Calculated properties

Within PBE, MoFe$_2$O$_6$ (space group P4$_2$/mmc, No. 131) is found to have a cell volume per atom of 33.5 Å³/atom.
Co2HfTaTe2 (space group R3m) was studied in r²SCAN+rVV10, where its cell volume per atom equals 21.7 Å³/atom.
Cu2(PO4)Cl (space group P21/c) was studied in r²SCAN, where its cell volume per atom equals 13.5 Å³/atom.
Measurements on SnBa2O4 (I4/mmm) find a volume of 16.17 Å³/atom (diffraction). Within HSE06, K2NiF4-type SnBa$_2$O$_4$ is found to have a cell volume per atom of 16.3 Å³/atom.
When MoLi2O4 (R-3) is measured, the volume is 13.49 Å³/atom (150 K, diffraction). Within r²SCAN, MoLi$_2$O$_4$ (space group P$\bar{1}$, No. 2) is found to have a cell volume per atom of 13.4 Å³/atom.
Bi4Be3O3 (space group P321) was studied in r²SCAN+rVV10, where its cell volume per atom equals 22.5 Å³/atom.
CaY3N3 (space group Pm-3m) was studied in r²SCAN, where its cell volume per atom equals 16.9 Å³/atom.
Experimentally, LaOF (P4/nmm) has a volume of 16.32 Å³/atom (diffraction). tetragonal LaOF (space group P4/nmm) was studied in r²SCAN, where its cell volume per atom equals 15.9 Å³/atom.
RbNaIn2Te4 (space group Pc) was studied in r²SCAN, where its cell volume per atom equals 35.1 Å³/atom.
Measurements on LiBF4 (P3121) find a volume of 12.67 Å³/atom (200 K, diffraction). LiBF4 (space group Cmcm) was studied in PBE0, where its cell volume per atom equals 10.7 Å³/atom.
Within r²SCAN, MgZrF6 (space group Imma) is found to have a cell volume per atom of 19.6 Å³/atom.
Within r²SCAN, CrRb$_2$Se$_2$ (space group Ibam, No. 72) is found to have a cell volume per atom of 33.2 Å³/atom.
Within PBE, RuCrAs (space group P$\bar{6}$2m, No. 189) is found to have a cell volume per atom of 14.7 Å³/atom.
OsTa$_3$ (space group Pm$\bar{3}$n, No. 223) was studied in PBE, where its cell volume per atom equals 17.2 Å³/atom.
Within r²SCAN, ZnReSc (space group P3m1, No. 156) is found to have a cell volume per atom of 16.9 Å³/atom.
Within PBE, MoHgF$_3$ (space group Pm$\bar{3}$m, No. 221) is found to have a cell volume per atom of 15.5 Å³/atom.
Measurements on MoMgO4 (C2/m) find a volume of 13.23 Å³/atom (293 K, diffraction). MoMgO$_4$ (space group F$\bar{4}$3m, No. 216) was studied in PBE, where its cell volume per atom equals 26.5 Å³/atom.
Within r²SCAN, Ru$_3$Cr (space group P6$_3$/mmc, No. 194) is found to have a cell volume per atom of 13.4 Å³/atom.
In$_3$Ni (space group P4$_2$/mnm, No. 136) was studied in r²SCAN, where its cell volume per atom equals 21.1 Å³/atom.
Within r²SCAN+rVV10, AuF$_3$ (space group P6$_1$22, No. 178) is found to have a cell volume per atom of 14.8 Å³/atom.
GeSiF8 (space group P-43m) was studied in rev-vdW-DF2, where its cell volume per atom equals 16.4 Å³/atom.
Al$_3$InMn$_4$ (space group Pmmm, No. 47) was studied in r²SCAN, where its cell volume per atom equals 15.0 Å³/atom.
LiGa2BrCl6 (space group Cc) was studied in r²SCAN+rVV10, where its cell volume per atom equals 28.6 Å³/atom.
ScLiAsH (space group P$\bar{6}$m2, No. 187) was studied in PBE, where its cell volume per atom equals 12.8 Å³/atom.
Zn$_2$Si$_2$As$_3$P (space group C2, No. 5) was studied in r²SCAN, where its cell volume per atom equals 20.8 Å³/atom.
Within r²SCAN+rVV10, Rb3Sb7 (space group R3m) is found to have a cell volume per atom of 40.9 Å³/atom.
Within r²SCAN+rVV10, NiN$_2$H$_6$Cl$_2$ (space group Cm, No. 8) is found to have a cell volume per atom of 10.6 Å³/atom.
FeYI (space group P$\bar{3}$m1, No. 164) (nonmagnetic calculation) was studied in r²SCAN+rVV10, where its cell volume per atom equals 25.6 Å³/atom.
Within r²SCAN, IrCr$_2$N (space group P$\bar{6}$m2, No. 187) is found to have a cell volume per atom of 11.2 Å³/atom.
(H3O)2ThBr6 (space group P321) was studied in r²SCAN+rVV10, where its cell volume per atom equals 22.2 Å³/atom.
Within r²SCAN+rVV10, Bi$_{25}$O$_{24}$Cl$_{27}$ (space group P1, No. 1) (nonmagnetic calculation) is found to have a cell volume per atom of 21.9 Å³/atom.
As measured, CsBeF3 (Pnma) has a volume of 18.54 Å³/atom (diffraction). CsBeF3 (space group Cmc21) was studied in r²SCAN0, where its cell volume per atom equals 18.1 Å³/atom.